[MACE-MPA-0 (machine-learned potential)] Zn8S7Se [P3m1], -1.5% biaxial strain in the (0001) plane: V/N = 20.2 Å³/atom
[BLYP] wurtzite InSb [P63mc], +1.6% uniaxial strain along [1-100]: V/N = 39.5 Å³/atom; vs lab value: unstrained InSb (F-43m): volume = 33.98 Å³/atom (diffraction)
[PBEsol] Sc3GaN4 [C2/m] (remark: without LO-TO splitting): maximum zone-center phonon frequency (no LO-TO splitting) = 642 cm⁻¹
[PET-OMat-S (machine-learned potential)] CoNiSn2 [Pnnm]: shear modulus (VRH average) = 44.07 GPa, E_Hill = 116.9 GPa
[PBE+D3(BJ)] tetragonal germanium disulfide [I-42d]: ΔEf = -0.43 eV per atom; vs lab value: GeS2 (P21/c): formation enthalpy = -125 kJ/mol (at 298 K, by fluorine bomb calorimetry)
[r2SCAN] Li3Fe4SbO8 [C2/m]: calculated band gap on the k-point mesh, which may exceed the true gap (0 if below 0.1 eV) = 0.74 eV
[Tersoff (force field)] CSi3 [P3m1], +0.5% uniaxial strain along [0001]: V/N = 14.5 Å³/atom
[PBE] Ge2InSbTe5 [Cm], +4.5% biaxial strain in the (100) plane: energy relative to the unstrained structure = 19.57 meV atom⁻¹, mean in-plane normal stress in the tension-positive convention = 1.840 GPa
[PBE] MgZn3S2Se2 [P3m1]: ΔEf = -0.86 eV per atom
[PBE0] InScN2 [P3m1], P3m1 order with 12% unlike pairs (remark: doubtful: it includes the strain energy of another functional's geometry): relative energy taking the P3m1 atomic ordering with 25% unlike-species pairs as zero = -10.35 meV atom⁻¹
[r2SCAN+rVV10] Cu2Sb2Te5 [P-3m1] (remark: doubtful): near-Fermi-level density of states (DOS, window half-width ≈ 0.2 eV) = 0.625 states/eV per atom
[PBEsol] Ga4Al4N7P [Cm]: ΔEf = -0.86 eV per atom
[r2SCAN] tetragonal perovskite PbVO3, -0.8% biaxial strain in the (110) plane: magnetic moment = 0.20 μB per atom
[LDA] K3Cu3As2 [R-3m], -3% biaxial strain in the (0001) plane: me* = 0.22 m_e
[PBEsol] HfZrSe4 [R-3m], +3% biaxial strain in the (0001) plane: near-Fermi-level density of states (DOS, window half-width ≈ 0.2 eV) = 0.286 states/eV per atom, energy relative to the unstrained structure = 24.82 meV atom⁻¹, mean in-plane normal stress in the tension-positive convention = 6.069 GPa
[PET-MAD-S 1.6+D3(BJ) (machine-learned potential)] Hf3ZrS6Se2 [Pm], +1.5% biaxial strain in the (001) plane: energy relative to the unstrained structure = 4.776 meV atom⁻¹, mean in-plane normal stress in the tension-positive convention = 2.161 GPa
[PBEsol] HfTiC2 [R-3m]: ΔEf = -0.90 eV per atom
[PET-OMat-S (machine-learned potential)] hexagonal sodium antimonide [P6_3/mmc]: shear modulus (VRH average) = 10.98 GPa, E_Hill = 27.34 GPa, elastic constant C11 = 37.85 GPa, elastic constant C12 = 13.67 GPa, elastic constant C13 = 3.91 GPa, elastic constant C33 = 42.52 GPa
[HSE06@PBE] AuAlCl4 [C2/m], at 4 GPa: calculated band gap = 2.91 eV
[PBEsol] NaLiS2 [P6_3/mmc]: me* = 0.82 m_e
[PBEsol] Cr3TaCN3 [P3m1], -1.6% uniaxial strain along [0001]: avg. transverse strain εT = 0.416 %
[PET-OMat-S (machine-learned potential)] Sn2GeSi [R3m], +3.6% biaxial strain in the (0001) plane: energy relative to the unstrained structure = 24.16 meV atom⁻¹, mean in-plane normal stress in the tension-positive convention = 3.481 GPa
[r2SCAN] KCrH3 [Pm-3m]: largest atomic spin magnetic moment = 3.820 Bohr magnetons
[PET-OMat-S (machine-learned potential)] Ga2AlP3 [Cmc21], +2.4% biaxial strain in the (100) plane: V/N = 21.7 Å³/atom
[r2SCAN] MnSnTe3 [R3]: magnetic moment = 0.69 μB per atom
[MACE-MPA-0 (machine-learned potential)] CuScCl4 [Cmmm], at 6 GPa: V/N = 20.5 Å³/atom
[rev-vdW-DF2] Sb4NI [P3m1]: ΔEf = 0.23 eV per atom
[LAK] Cs3BrI2 [P4/mmm], +1.5% biaxial strain in the (001) plane: me* = 0.50 m_e
[LDA] Na4MnSiF12 [R-3m] (remark: doubtful): directionally averaged hole effective mass (harmonic mean) = 7.169 m_e
[PBE] NbTaCSi [P4/mmm]: ΔEf = 0.06 eV per atom
[PBEsol] ZrTiV2O8 [C222], -0.5% uniaxial strain along [100]: longest V–X distance (X = first-shell neighbor) = 1.933 angstrom, avg. transverse strain εT = 0.216 %
[PBEsol] chalcopyrite zinc tin phosphide [I-42d], +3% uniaxial strain along [001], other dimensions held: energy relative to the unstrained structure = 6.519 meV atom⁻¹, uniaxial stress (tension positive) = 3.210 GPa